Simulation summary

Cd3ZnTe4 in I-42m
functional: DFT-HSE06
calculated band gap: 1.68 eV

trigonal Cd$_7$Sm$_2$ in P-3m1
functional: DFT-r2SCAN
remark: 4f moments left out
magnetization M: 0.00 Bohr magnetons per atom

tetragonal Ru$_2$SrAs$_2$ in I4/mmm
functional: DFT-PBEsol
formation enthalpy: -0.67 eV atom⁻¹

orthorhombic Ga$_2$SrTe$_4$ in Cccm
functional: DFT-HSE06
valence-band N$_v$*K* at the HSE06 level: 1.7
hole mass m$_h$ along the lowest-mass direction with the HSE06 hybrid functional: 0.20 m0
largest principal hole effective mass (HSE06): 1.55 m0
minimum vertical separation between the two highest valence bands near the VBM (HSE06): 0.00 eV
assured hole complexity factor calculated with the HSE06 hybrid functional: 1.7
assured hole density-of-states effective mass (HSE06): 0.65 m0

Heusler SnVCo$_2$, spin-paired calculation
functional: DFT-r2SCAN
formation enthalpy: 0.14 eV atom⁻¹

orthorhombic TiGeSi in Cmcm
functional: DFT-r2SCAN
theoretical density: 5.43 g/cc
signed distance to the hull of all other phases (positive above): 56 meV atom⁻¹
cohesive energy per atom: 4.89 eV atom⁻¹
total DOS at the Fermi energy: 0.23 per eV per atom

Ho2Mn2O7 in Fd-3m
functional: DFT-r2SCAN
average volume per atom: 10.9 A^3/atom

Sr2PdZn in R3m
functional: DFT-r2SCAN
theoretical density: 4.32 g/cc
signed distance to the hull of all other phases (positive above): -35 meV atom⁻¹
cohesive energy per atom: 2.77 eV atom⁻¹
total DOS at the Fermi energy: 0.56 per eV per atom

trigonal Zr$_2$O in P312, (10-11) facet
functional: DFT-r2SCAN
surface energy γ: 1.95 J/m2

cubic TiC, spin-paired calculation
functional: DFT-r2SCAN
theoretical density: 4.91 g/cc
cohesive energy per atom: 7.13 eV atom⁻¹
total DOS at the Fermi energy: 0.124 per eV per atom
experiment: TiC (NaCl type, Fm-3m): cohesive energy = 7.15 eV per atom; TiC (cubic, Fm-3m): density = 4.9 g/cm³

monoclinic PaLi$_3$S$_4$ in P2/c
functional: r2SCAN+rVV10
theoretical density: 4.13 g/cc
signed distance to the hull of all other phases (positive above): -64 meV atom⁻¹
cohesive energy per atom: 4.67 eV atom⁻¹

tetragonal Pb$_3$O$_4$ in P4$_2$/mbc, interstitial Ni
functional: the study of a defect (r2SCAN, against HSE06's band edges)
ΔE$_f$ of the defect at midgap under optimal growth conditions for its formation: 2.50 eV
formation energy of the interstitial with the Fermi level at midgap, referenced to the pure element: 0.77 eV

Sc4ZrN5 in I4/mmm
functional: DFT-r2SCAN
average volume per atom: 11.5 A^3/atom

2H delafossite AlAgO$_2$, (20-21) facet
functional: r2SCAN+U+rVV10
remark: may be polar
surface energy γ: 1.51 J/m2

cristobalite-type BAsO$_4$ in I-4
functional: r2SCAN+rVV10
effective mass of electrons: 0.65 m0

tetragonal Hf$_4$ScN$_4$ in I4/m
functional: DFT-PBEsol
average volume per atom: 12.7 A^3/atom

triclinic Fe$_9$O$_{10}$ in P-1
functional: r2SCAN+U
calculated band gap: 1.17 eV

orthorhombic Gd$_2$SiO$_5$ in Pnma
functional: an estimate of Ce³⁺'s light (PBEsol ΔSCF and a learned potential's force constants, scaled to measurement)
estimated E$_{em}$ (Ce³⁺, 5d→4f): 3.07 eV

Ta5W in C2/m
functional: DFT-r2SCAN
rigidity modulus: 73 GPa
E-modulus: 198 GPa

monoclinic Ni$_7$Fe$_5$ in C2/m, (3 1 -2) facet
functional: DFT-r2SCAN
surface energy γ: 2.23 J/m2

orthorhombic Al$_5$CoMn in Cmcm
functional: DFT-r2SCAN
theoretical density: 4.20 g/cc
signed distance to the hull of all other phases (positive above): 13 meV atom⁻¹
cohesive energy per atom: 4.01 eV atom⁻¹
total DOS at the Fermi energy: 0.31 per eV per atom

K2NiF4-type Ca$_2$SiO$_4$
functional: DD-r2SCANH
DD-r2SCANH minimum direct gap minus fundamental gap: 0.82 eV

tetragonal Hg$_3$Mg$_4$SrSi$_8$P$_{16}$ in I-4
functional: r2SCANh
average volume per atom: 21.4 A^3/atom

K3AsSe3 in P213
functional: DD-r2SCANH with spin-orbit coupling
DD-r2SCANH minimum direct gap minus fundamental gap: 0.01 eV